Formula, Space group, Case, Method, Remark, Result, observed
V5IrSi2, P-4m2, -, PET-OMat-S (machine-learned potential), -, arithmetic mean of the Voigt and Reuss shear moduli 114.9 GPa; Young's modulus (Voigt–Reuss–Hill average) 291.3 GPa; elastic constant C11 346.4 GPa; elastic constant C12 164.1 GPa; elastic constant C13 97.94 GPa; elastic constant C33 465.9 GPa, -
TaPd2Cu, P4/mmm, -, mBEEF, -, computed band gap 0.0 eV, -
CaAg2Si2, "I4/mmm, tetragonal", ε_biax = -2.4% in the (100) plane, vdW-DF-C09, -, volume 18 Å3/atom, -
Y3Li4Ge4, "Immm, orthorhombic", -, GGA-PBEsol, -, bulk modulus K 66 GPa, -
Ti2Ta2CoAl7, "Imm2, orthorhombic", ε_biax = -0.5% in the (001) plane, GGA-PBEsol, -, computed band gap 0.0 eV, -
CrAs2, Pa-3, -, r²SCAN, -, density of states within about 0.4 eV of the Fermi energy 0.775 states/eV per atom; electron spin polarization in an energy window around EF 4.69 %; largest single-site spin moment (m_max) 3.121 Bohr magnetons; total-energy difference E − E_C2/m -51.84 meV atom⁻¹, -
CsNa2Cl3, "P-3m1, trigonal", -, HSE, without LO-TO splitting, maximum zone-center phonon frequency (no LO-TO splitting) 211 cm⁻¹, -
paramelaconite (Cu4O3), -, -, r²SCAN, -, volume 12 Å3/atom, volume 12.09 Å³/atom (diffraction)
Fe2BiO, "I4_1/amd, tetragonal", -, CHGNet 0.3.0 (machine-learned potential), -, volume 18 Å3/atom, -
BeLi2GeSe4, "Ama2, orthorhombic", -, r²SCAN, doubtful: it includes the strain energy of another functional's geometry, formation enthalpy -0.8 eV atom⁻¹, -
Ca2TaTiO6, "R3, rhombohedral", lattice parameters set to Ca2TaPbO6 values, MS-PBEl, -, electron spin polarization in an energy window around EF 100 %; largest single-site spin moment (m_max) 0.788 Bohr magnetons, -
Cd2Hg2SeTe3, "R-3m, rhombohedral", -, GGA-PBEsol, -, volume 26 Å3/atom, -